First-principles data

We ran DFT-PBEsol on Ca3Ag3P2As (P-6, no. 174) (uniaxial [1-100] strain of -1%) and found that its mean transverse normal strain is 0.269 %.
When TlTiV2F10 (Fdd2, no. 43) is calculated with DFT-r2SCAN, the computed E_CBM − E_VBM over the mesh k-points only (may exceed the true E_g, taken as 0 if below 0.1 eV) is 0.00 eV.
We ran WC on CoPt2Si6 (Immm, no. 71) (under 2.5 GPa pressure) and found that its computed energy band gap is 0.00 eV.
When K2NaYF6 (Fm-3m, no. 225) is calculated with DFT-PBE, the density is 2.880 g/cm^3, the mean distance to the closest neighbouring atom is 2.373 Å, the a is 8.885 Å and the average distance from the K site to its 12 nearest neighbors is 3.142 Å.
We ran DFT-PBE on stannite Cu2CdSnSe4 (I-42m) (+2% biaxial strain in the (001) plane) (remark: doubtful) and found that its ⟨σ_∥⟩ (tension positive) is 1.084 GPa.
When CrVO4-type PVO4 (Cmcm) (spins alternating (001) planes) is calculated with DFT-r2SCAN, the maximum local spin moment is 1.855 μB and the energy difference E − E_FM (reference initialized as FM) is -28.45 meV per V atom. In the lab, PVO4 (Cmcm) shows an ordered moment of 0.8 μB (for V, 2 K, neutron powder diffraction).
We ran DFT-PBEsol on Ti4In2CN (P-3m1, no. 164) (uniaxial [11-20] strain of +3%) and found that its a is 3.103 Å, its c is 13.79 Å, its density is 6.345 g/cm^3, its mean distance to the closest neighbouring atom is 2.303 Å, its minimum first-shell coordination distance d_min of In is 2.976 Å and its longest In–X distance (X = first-shell neighbor) is 3.187 Å.
We ran DFT-PBEsol on CrVO4 (Cmmm) (-1% uniaxial strain along [001]) and found that its magnetic moment is 0.50 μB/atom.
We ran SevenNet-0 (machine-learned potential) on Mg2CuGeO4 (Cm, no. 8) and found that its formation enthalpy is -1.71 eV/atom.
We ran DFT (LDA) on ordered Zr0.5Ti0.5SSe (Pm, no. 6) (+2.4% isotropic strain within the (100) plane) (remark: doubtful) and found that its D(E) averaged from about 0.2 eV below to about 0.2 eV above E_F is 0.115 states/eV per atom.
When B2 RuAl (Pm-3m, no. 221) is calculated with DFT (LDA), the a is 2.954 Å, the density is 8.248 g/cm^3 and the mean distance to the closest neighbouring atom is 2.558 Å. In the lab, it shows a = 2.992 Å (quoted from Fleischer et al.) and a density of 7.95 g/cm³ (B2).
We ran SevenNet-l3i5 (machine-learned potential) on CrSeO4 (C2/c) (remark: without LO-TO splitting) and found that its highest Γ-point phonon frequency is 838 1/cm.
We ran DFT-PBE on ordered GaTe0.5S0.5 (P4/mmm, no. 123) and found that its formation enthalpy is -0.31 eV/atom.
We ran DFT-PBE on InAg3Li4S4 (P-43m) and found that its effective mass of electrons is 0.72 m_e.
We ran DFT-PBE on GeC7 (P-43m, no. 215) (+0.5% isotropic strain within the (001) plane) and found that its directional harmonic mean hole mass ⟨1/m_h*⟩⁻¹ is 0.347 m_e, its strain energy E_s is 0.366 meV atom⁻¹ and its ⟨σ_∥⟩ (tension positive) is 3.705 GPa.
When cubic perovskite BaTiO3 (+2.4% isotropic strain within the (001) plane) is calculated with DFT-PBEsol, the strain energy E_s is 14.40 meV atom⁻¹ and the ⟨σ_∥⟩ (tension positive) is 7.407 GPa.
When wurtzite AlN (P63mc) is calculated with DFT (LDA), the mean atomic volume is 10.2 Å^3/atom. In experiments on AlN (P63mc), the volume is 10.43 Å³/atom (diffraction).
When RbKAl2Cl8 (Cmmm) is calculated with r2SCAN+rVV10 (remark: without LO-TO splitting), the highest Γ-point phonon frequency is 406 1/cm.
We ran DFT-PBEsol on La2PtSi6 (Amm2) (-0.8% biaxial strain in the (001) plane) and found that its a is 4.058 Å, its unit-cell edge length b is 3.953 Å, its c is 22.17 Å, its density is 5.988 g/cm^3, its mean distance to the closest neighbouring atom is 2.523 Å and its minimum first-shell coordination distance d_min of La is 3.055 Å.
We ran DFT-PBEsol on beta-tin Si (+2% equibiaxial strain in (001), other strain components zero) and found that its D(E) averaged from about 0.2 eV below to about 0.2 eV above E_F is 0.369 states/eV per atom, its mean carrier speed at the Fermi energy is 12.49 10⁵ m/s, its strain energy E_s is 9.372 meV atom⁻¹ and its ⟨σ_∥⟩ (tension positive) is 4.937 GPa.
We ran DFT-PBE on LiCu3Sn2 (P-3m1, no. 164) and found that its mean atomic volume is 18.6 Å^3/atom.
We ran DFT (LDA) on cuprite Cu2O (remark: doubtful) and found that its bulk elastic modulus is 147 GPa. In the lab, Cu2O (Pn-3m) shows a bulk modulus of 110 GPa (cuprite, 300 K, adiabatic).
When YSc2InN4 (I-4m2) (-2% biaxial strain in the (001) plane) is calculated with DFT-PBE, the computed minimum vertical band gap is 0.746 eV.
When Ti2VMn2Zn3 (Amm2, no. 38) (+2% isotropic strain within the (001) plane) is calculated with DFT-PBEsol (remark: doubtful), the magnetic moment is 0.43 μB/atom.